{"compound": "TiCu2", "space_group": "P6_3/mmc", "system": "(10-10) face, 12.5 Å thick film", "method": "hybrid DFT (HSE06)", "calculated band gap [eV]": 0.00}
{"compound": "ScRuSi", "space_group": "P-62m", "system": "(10-10) surface, 11.9 Å film", "experiment": "bulk ScRuSi (Pnma): band gap 0 eV (a metal, no gap)", "method": "HISS+SOC", "calculated band gap [eV]": 0.00}
{"compound": "Ti6O", "space_group": "Cmmm", "system": "(010) surface, 8.1 Å film", "method": "BEEF-vdW", "calculated band gap [eV]": 0.00}
{"compound": "Sc2Hf3N4", "space_group": "P-3m1", "system": "(10-11) surface, 8.1 Å film", "method": "DFT-PBEsol", "calculated band gap [eV]": 0.00}
{"compound": "HfTiMnRh", "space_group": "P4mm", "system": "(110) face, 8.7 Å thick film", "method": "PBEsol+DMFT", "calculated band gap [eV]": 0.00}
{"compound": "NbAu4", "space_group": "I4/m", "system": "(110) surface, 4.5 Å film", "method": "hybrid DFT (HSE06)", "calculated band gap [eV]": 0.00}
{"compound": "Zr6NiGe2", "space_group": "P-62m", "method": "DFT (r2SCAN)", "calculated band gap [eV]": 0.00}
{"compound": "Pd2AuCu2", "system": "(001) slab, ~9 Å slab cut parallel to the {110} planes of the tetragonal parent structure", "method": "HSEsol", "calculated band gap [eV]": 0.00}
{"compound": "YVSe4", "space_group": "I4_1/a", "method": "DFT (LDA)", "remark": "doubtful: the gap is so narrow that the bands may be crossed or inverted", "calculated band gap [eV]": 0.07}
{"compound": "Mn2B", "space_group": "Fddd", "experiment": "Mn2B (phase not stated): band gap 0 eV (a metal, no gap)", "method": "hybrid DFT (HSE06)", "calculated band gap [eV]": 0.00}
{"compound": "Ba2ScO4", "space_group": "I4/mmm", "system": "(100) face, 10.3 Å thick film", "method": "DFT-PBEsol", "calculated band gap [eV]": 0.00}
{"compound": "InAl2As3", "space_group": "Cc", "system": "(010) face, 18.5 Å thick film", "method": "AM05", "calculated band gap [eV]": 1.10}
{"compound": "LaGa2Ge2", "space_group": "P-3m1", "system": "(11-20) face, 6.6 Å thick film", "method": "hybrid DFT (HSE06)", "calculated band gap [eV]": 0.00}
{"compound": "CoNi2Sn4", "space_group": "C2/m", "system": "(001) face, 5.0 Å thick film", "method": "hybrid DFT (HSE06)", "calculated band gap [eV]": 0.00}
{"compound": "CsTlCu2Cl4", "space_group": "I222", "method": "HISS", "calculated band gap [eV]": 4.89}
{"compound": "CaRuP", "system": "(100) slab, ~12 Å thick, indexed on the ordered crystal's axes, outermost Ca replaced by Mg", "method": "HSE12", "calculated band gap [eV]": 0.00}